Computed values

Crystal, Symmetry, System, Method, Result, observed
BiCuS2, R-3m, -, DFT-HSE06, calculated minimum direct band gap 1.62 eV; mass per unit volume 6.97 g/cm3; ΔE vs. competing phases 127 meV per atom, "BiCuS2 (Pnma): band gap 1.65 eV; BiCuS2 (emplectite, Pnma): density 6.38 g/cm³ (298 K, specific gravity)"
matlockite-type BaHCl, -, -, DFT-r2SCAN, clamped-ion permittivity ε∞ computed with the r2SCAN functional 3.47, -
K2W4O13, P6, -, "r²SCAN, for one domain at 0 K", abs(d33) 46.5 pC/N, -
Y2PoS, R-3m, -, DFT-PBEsol, mass per unit volume 6.94 g/cm3; Fermi-level density of states 0.26 per eV per atom, -
Sr2IrN2, I4/mmm, -, DFT-r2SCAN, E_f -0.71 eV/atom, -
Rb2SrH2F2, I4/mmm, -, r²SCAN+rVV10, total magnetic moment per atom 0.00 Bohr magnetons per atom, -
GaF3, R-3c, -, r²SCAN+rVV10, E_f -2.94 eV/atom, "formation enthalpy -278 kcal/mol (single crystal, 298 K)"
Sr14Sn3As12, R3, -, r²SCAN+rVV10, mass per unit volume 4.85 g/cm3; ΔE vs. competing phases -23 meV per atom; cohesive energy 3.80 eV/atom, -
cubic BaZrO3, -, -, HSE06+D3, V/N 14.4 A^3/atom, volume 14.73 Å³/atom (diffraction)
LaGaGeI, P-3m1, temperature: 300, "Boltzmann equation in PET-MAD, on a structure that the potential relaxed and DFT didn't", "ratio of coherences' conductivity κC to total lattice thermal conductivity at room temperature (Boltzmann equation, machine-learned force field) 1 %; fraction of the scattering of heat-carrying phonons arising from four-phonon (4ph) processes at room temperature in a Boltzmann transport calculation with a machine learning interatomic potential (MLIP) 8 %; cutoff MFP giving half of the total lattice thermal conductivity at room temperature by the BTE with a machine-learned force field 42.4 nm", -
Cs2ZnTe2, Ibam, -, r²SCAN+rVV10, V/N 41.9 A^3/atom, -
NaSbTe2, R-3m, "temperature: 600, carriers: holes, doping: 19", AMSET in r²SCAN with spin-orbit coupling, Seebeck coefficient calculated with AMSET at 600 K and a hole concentration of 10¹⁹ cm⁻³ 568 uV/K, -